Crystal  Space group  Case  measured  Method  Remark  Volume [Å³ per atom]
FrNa2TaO4  I-42m  -  -  MS1  -  18.8
TaNb$_{5}$  C2/m  -  -  DFT (PBEsol)  -  17.5
CaLaPd2As2  P-3m1  +2.4% uniaxial strain along [11-20]  -  r2SCAN meta-GGA  -  22.0
TiNiCuAl  F-43m  -  -  vdW-DF-C09  -  12.8
ordered Ta$_{1.5}$Nb$_{1.5}$Pt  Pmm2  -  -  DFT (PBEsol)  -  16.9
CsYSnCl$_{6}$  P312  under biaxial strain of -2.25% in the (0001) plane  -  r2SCAN+SOC  -  37.6
Mg2Sc2MoWO8  C2/m  at 5 GPa  -  DFT (PBEsol)  not the ground state  11.0
YSeI  Pmmn  -  -  sX-LDA  -  33.9
Sn$_{3}$Cd$_{2}$HgTe$_{6}$  P3m1  -  -  DFT (PBEsol)  -  38.6
Pt3Ag2Cu  P-3m1  +2% uniaxial strain along [11-20]  -  HSE06 hybrid DFT  -  15.4
Cd$_{2}$SnHgS$_{2}$Te$_{2}$  Cm  -  -  r2SCAN meta-GGA  -  31.2
CdI2-type SiS2  P-3m1  +0.5% uniaxial strain along [11-20]  unstrained SiS2 (I-42d): volume 21.34 Å³/atom (diffraction)  PET-OMat-S+D3(BJ) (machine-learned potential)  -  18.0
SnSi7  Amm2  +2.25% uniaxial strain along [001]  -  GFN1-xTB (tight binding)  -  23.1
Cu2O  Cmcm  -  Cu2O (Pn-3m): volume 12.96 Å³/atom (diffraction)  DFT (PBEsol)  -  12.8
Ti5Ru3  P4/mmm  -  -  vdW-DF3-opt1  -  14.7
palmierite-type Sr$_{3}$V$_{2}$O$_{8}$  -  -  volume 14.10 Å³/atom (diffraction)  vdW-DF2  -  15.2